Q: What does rVV10 give for Cs₂ZnGe₃Se₈ (P2₁2₁2₁)?
A: The formation energy from the elements is -0.6 eV atom⁻¹.

Measurements on RbAuCl4 (C2/c) find a formation enthalpy of -614 kJ/mol, or -1.06 eV/atom (isoperibol solution calorimetry).
Task: estimate the PBE0 result for RbAuCl₄ (C2/c).
Answer: formation energy from the elements -1.0 eV atom⁻¹

Q: What does RPBE give for 312 MAX phase Ti₃GeC₂?
A: The formation energy from the elements is -0.8 eV atom⁻¹.

Task: estimate the r²SCAN+D4 result for Tl₂CdSnSe₄ (I-42m).
Answer: formation energy from the elements -0.6 eV atom⁻¹

Q: What does HSE06+D3 give for CoP₂ (P2₁/c)?
A: The formation energy from the elements is -0.6 eV atom⁻¹.

Q: What does revTPSS give for KAg₂PS₄ (I-42m)?
A: The formation energy from the elements is -0.4 eV atom⁻¹.

Measurements on SrB4O7 (Pmn21) find a formation enthalpy of -3332.6 kJ/mol (orthorhombic, 298 K).
Q: What does revTPSS give for SrB₄O₇ (Pmn2₁)?
A: The formation energy from the elements is -2.6 eV atom⁻¹.

Q: What does optB88-vdW give for Ga2SnGeS6 (Fdd2)?
A: The formation energy from the elements is -0.5 eV atom⁻¹.

Task: estimate the PBEsol result for pyrite-type RhSe2 (Pa-3).
Answer: formation energy from the elements -0.5 eV atom⁻¹

Q: What does r²SCAN give for orthorhombic Ca₂Ge?
A: The formation energy from the elements is -0.7 eV atom⁻¹.

Experimentally, BeS (F-43m) has a formation enthalpy of -1.21 eV/atom (298 K).
Q: What does PBE+D3 give for zinc-blende BeS?
A: The formation energy from the elements is -1.1 eV atom⁻¹.

Task: estimate the PBE result for BaSnS₂ (P2₁/c).
Answer: formation energy from the elements -1.3 eV atom⁻¹